Simulation summary

Crystal  Space group  Functional  Computed energy band gap [eV]  experimental value
BaSr3Pt2  R3m  PBEsol  0.00  -
tetragonal lithium copper phosphide LiCuP  #129  r2SCAN  0.00  -
triclinic C12A7  #1  r2SCAN  3.23  Ca12Al14O33 (I-43d): band gap 6.5 eV (undoped insulator, to cage conduction band)
tetragonal lithium calcium tin nitride LiCaSnN  #107  r2SCAN  0.00  -
monoclinic calcium scandium selenide CaSc₂Se₄  #10  HSE06  1.54  -
hexagonal CeRhSn intermetallic  #189  r2SCAN  0.00  band gap 0 eV (ZrNiAl type, a metal, no gap)
orthorhombic bismuth gallium oxide BiGaO₃  #26  r2SCAN  3.01  -
cubic AsIrSe  #198  HSE06  2.09  -
HgZn(SeCN)4  I-4  HSE06  3.30  -
trigonal copper(I) iodide  #156  HSE06  2.96  CuI (γ, F-43m): band gap 3.1 eV (direct)
PdGaSb  F-43m  r2SCAN  0.00  -
LaMgSbO  P4/nmm  r2SCAN  1.25  -
hexagonal lutetium zinc nitride LuZn₃N₃  #194  HSE06  1.66  -
trigonal Al₄O₉Sb₂  #165  HSE06  4.40  -
hexagonal BaAu₂ intermetallic  #191  r2SCAN  0.00  -
hexagonal potassium niobate  #194  r2SCAN  1.92  -
rhombohedral potassium tin sulfide K₃SnS₃  #148  HSE06  3.12  -
hexagonal strontium lanthanum platinum antimonide SrLaPt₂Sb₂  #187  PBEsol  0.00  -
orthorhombic thallium zinc chloride Tl₄ZnCl₆  #31  r2SCAN+rVV10  3.23  -
orthorhombic lithium magnesium palladium oxide Li₂MgPdO₃  #47  r2SCAN  1.71  -
orthorhombic barium fluoride  -  r2SCAN  7.75  BaF2 (Fm-3m): band gap 10.5 eV
tetragonal AtF₂ISr₂  #99  HSE06  4.62  -
orthorhombic barium cadmium oxide BaCdO₂  #63  HSE06  2.36  -
CsCuF4  I4/mcm  DD-r2SCANH with spin-orbit coupling  7.23  -
hexagonal tungsten dioxide  #194  HSE06+D3  1.66  -
tetragonal lithium calcium nitride LiCaN  #129  rev-vdW-DF2  1.29  -
rhombohedral magnesium phosphide  #167  GW (G0W0 from r2SCAN)  2.40  Mg3P2 (Ia-3): band gap 1.6 eV (approximate value)
tetragonal sodium lanthanum tungsten oxide Na₅LaW₄O₁₆  #88  HSE06  5.85  -
cubic lithium chromium fluoride Li₃CrF₆  #225  r2SCAN+U  4.28  -
monoclinic cesium gallium telluride CsGaTe₂  #15  HSE06  2.29  -
trigonal lithium cadmium sulfide Li₂CdS₂  #164  HSE06  3.62  -
trigonal H₂I₂Lu₂O  #156  HSE06  3.22  -